Pt-Fe compound PtFe (R-3m, #166), -3% biaxial strain in the (0001) plane / r2SCAN (remark: not the ground state) / density of states within about 0.4 eV of the Fermi level: 0.816 states/eV per atom / largest spin moment on one atom: 2.912 μB [expt.: unstrained PtFe (P4/mmm): ordered moment 2.8 μB (for Fe)]
hafnium tungsten vanadium oxide Hf₂WVO₈ (Cmmm, #65), +2% biaxial strain in the (100) plane / r²SCAN+rVV10 / density of states within about 0.4 eV of the Fermi level: 0.318 states/eV per atom / spin polarisation near the Fermi level: 69.48 % / largest spin moment on one atom: 2.390 μB
WB4 (Immm) / r2SCAN / density of states within about 0.4 eV of the Fermi level: 0.088 states/eV per atom
RbZrFeAs2 (I-4m2), spins alternating (101) planes / PBEsol / density of states within about 0.4 eV of the Fermi level: 0.606 states/eV per atom / largest spin moment on one atom: 2.557 μB / energy relative to the ferromagnetic start: 41.52 meV per Fe atom